Compound; Space group; System; Functional; Remark; Result; expt.
1T-PdTe2; -; -; DFT (PBE); -; lowest zone-centre optic mode frequency (negative when imaginary) 77.28 cm-1; -
ScGaAl2N4; P-42m; ε_biax = +1.2% in the (001) plane; DFT (PBEsol); -; volume 11.7 Å³ per atom; -
B2 RuAl; -; -; DFT (PBEsol); -; "DOS within ~0.2 eV of EF 0.773 states/eV per atom; unscreened plasma energy averaged over polarisation directions 7.868 eV; direction-averaged ρλ 5.527 10⁻¹⁶ Ω m²"; -
zinc-blende GaP; F-43m; -; PW91; doubtful; electron effective mass 0.32 m₀; electron mass 0.35 m_e (zincblende)
w-BN; P63mc; at 6 GPa; DFT (PBEsol); -; volumetric strain -1.497 %; -
half-Heusler TiNiSn; F-43m; -; PET-OMAD-S (machine-learned potential); -; "modulus of rigidity (Hill average) 68.55 GPa; E_VRH 173.9 GPa; C11 229.0 GPa; C12 73.18 GPa; C44 62.92 GPa; νH 0.268"; shear modulus 67.5 GPa (half-Heusler, isotropic polycrystal, printed as c44, RUS), Young's modulus 171.6 GPa, Poisson's ratio 0.271 (half-Heusler, polycrystal, hot-pressed)
ZrWC2; P-6m2; -; DFT (PBEsol); -; intrinsic resistivity at 300 K 23.4 uOhm cm; -
B1 TiC; -; under +1.12% shear between [110] and [001]; GFN1-xTB (tight binding); -; "strain energy per atom 0.535 meV per atom; shearing stress 1.556 GPa"; -
GaBAs2; P-4m2; ε_biax = +1% in the (001) plane; DFT (PBE); -; volume 18.7 Å³ per atom; -
fluorite-type SrF2; -; at 20 GPa; DFT (PBE); -; volume 13.8 Å³ per atom; SrF2 (Fm-3m) at ambient pressure: volume 16.26 Å³/atom (diffraction)
CdAs2; I4122; at 1 GPa; DFT (PBEsol); -; volumetric strain -2.130 %; -
C15 TaV2; Fd-3m; at 6 GPa; DFT (PBE); -; volume 14.8 Å³ per atom; TaV2 (Fd-3m) at ambient pressure: volume 15.29 Å³/atom (diffraction)